Calculated properties

[N12] Li7Mg5Ni4Ag2 (Cm) (remark: doubtful: it includes the strain energy of another functional's geometry): formation enthalpy = 0.04 eV atom⁻¹
[optB88-vdW] WVS4 (Pmma), sheet, 2 layers: work function Φ = 6.15 eV
[WC] Ba2Pb4HfO8 (I4/mmm) (remark: doubtful: it includes the strain energy of another functional's geometry): formation enthalpy = -2.02 eV atom⁻¹
[rVV10] Ta2Cr2O11 (R-3m), H substituting for O (site 3 of 3), 1 in 22: total spin moment m_s of the cell = 0.996 Bohr magnetons
[HISS] La3Pt3Ge (P-1): theoretical band gap = 0.00 eV
[r²SCAN] ZnCd5Be2S4Te4 (Cm): atomic volume = 26.2 Å^3/atom
[HISS] SrMgCu2 (P6_3/mmc), neutral Cu self-interstitial (Cu(i)), calculated in a cell of 32 atoms: density of states within about 0.4 eV of the Fermi energy = 0.390 states/eV per atom
[sX-LDA] HfMoN (P4/nmm): density of states within about 0.2 eV of the Fermi energy = 0.315 states/eV per atom
[r²SCAN] AuAl (P-31m), Cd at the Al position (CdAl), 1 of 18 replaced: density of states within about 0.4 eV of the Fermi energy = 0.212 states/eV per atom
[BEEF-vdW] BaRhBiO6 (P312), (11-20) surface, 8.1 Å film: electron affinity χ = 6.26 eV
[PBEsol+D3] Mg2HgS3(010) slab (Fdd2), t_film = 18.2 Å (remark: doubtful: it includes the strain energy of another functional's geometry): surface energy γ = 0.61 J m⁻²
[HSE06] Ga2Al3N2P3 (P1), neutral Ga vacancy (VGa) (next to 3 N and 1 P), relative to the pure elements, supercell of 30 atoms (remark: doubtful: it includes the strain energy of another functional's geometry): formation energy E_f = 5.13 eV
[GGA-PBEsol] Zr4Ag4Si3Ge5 (I4mm): density of states within about 0.4 eV of the Fermi energy = 0.389 states/eV per atom, mixing enthalpy with respect to P4/nmm ZrAgGe2 and P4/nmm ZrAgSi2 = 8.595 meV atom⁻¹
[r²SCAN] La4Ir2Rh(110) slab (C2/m), t_film = 12.2 Å: surface energy γ = 1.02 J m⁻²
[vdW-DF] CoCu2Al3 (P3m1): density of states within about 0.4 eV of the Fermi energy = 0.486 states/eV per atom, spin polarization near the Fermi level = -14.84 %, maximum site-projected spin moment = 0.618 Bohr magnetons
[r²SCAN] Ba2WO3F4 (Cc), Cl at the F position (ClF) (site 3 of 4), 1 of 16 replaced (remark: doubtful: the cell isn't fully relaxed): substitutional energy = 2.27 eV
[r²SCAN] TiTaNb6 (Amm2), Zr at the Nb position (ZrNb) (site 2 of 4), 1 of 24 replaced: cell parameter a = 4.632 angstrom, unit-cell parameter b = 6.643 angstrom, length of lattice vector c = 9.377 angstrom, doped-site bond distance d_avg, averaged over the 8 nearest neighbours = 2.925 angstrom, volume change per atom = 0.746 %
[evGW0@PBEsol] stannic oxide (SnO2) (Pnma): theoretical band gap = 2.50 eV [experiment: SnO2 (rutile, P42/mnm): band gap = 3.8 eV (powder, UV-vis-NIR diffuse reflectance)]
[r²SCAN] Li3UO4 (I4/mmm), (100) surface, 4.4 Å film: E_vac − E_VBM = 2.97 eV
[PET-MAD-S 1.6 (machine-learned potential)] carbon (C) (Fd-3m), substitutional P dopant (PC), 1 of 32 replaced: substitutional energy = 3.06 eV
[r²SCAN] Rb2Mn3O4 (P-1), Fe substituting for Mn (site 2 of 2), 1 in 12 (remark: not the ground state): substitutional energy = 1.15 eV
[r2SCAN+SOC] TaPd3 (P2_1/m): density of states within about 0.4 eV of the Fermi energy = 0.408 states/eV per atom
[PBEsol+SOC] Cs6OTe2 (Fm-3m), As substituting for Te, 25% As (remark: doubtful: differences from other cells or methods may come from unequal k-meshes, smearings or other settings): maximum site-projected spin moment = 0.323 Bohr magnetons
[PBEsol+DMFT] IrCo4Ni (C2): theoretical band gap = 0.00 eV
[GGA-PBEsol] Pt6PdSn (P4/mmm), neutral Sn antisite on the Pt site (SnPt) (next to 4 Pd and 8 Pt), calculated in a cell of 32 atoms: density of states within about 0.4 eV of the Fermi energy = 0.893 states/eV per atom
[HSE06] Rb2CaMgSb2 (P-4m2), neutral Sb vacancy, 24-atom cell, from the pure elements (remark: doubtful: it includes the strain energy of another functional's geometry): formation energy E_f = 3.44 eV
[LDA] Pb3Sn2SSe4 (I4/mmm), neutral Se antisite on the Pb site (SePb) (next to 6 Se), relative to the pure elements, supercell of 30 atoms: formation energy E_f = 1.94 eV
[r²SCAN] Fe2Co3(10-11) slab (R-3m), t_film = 8.5 Å (remark: not the ground state): net magnetic moment μ = 2.22 Bohr magnetons per atom
[GGA-PBEsol] Ta2W9Mo(10-10) slab (P-3m1), t_film = 11.6 Å: surface energy γ = 3.75 J m⁻²
[SG4] Mg2La3Ag (P4/mmm): density of states within about 0.2 eV of the Fermi energy = 1.028 states/eV per atom
[HSE06] BaPtGe3(100) slab (I4mm), t_film = 6.8 Å (remark: doubtful): density of states within about 0.2 eV of the Fermi energy = 0.347 states/eV per atom
[GGA-PBEsol] La2Pt4Al3Si (P-4m2), Au at the Pt position (AuPt) (site 1 of 3), 1 of 16 replaced (remark: doubtful): substitutional energy = 0.84 eV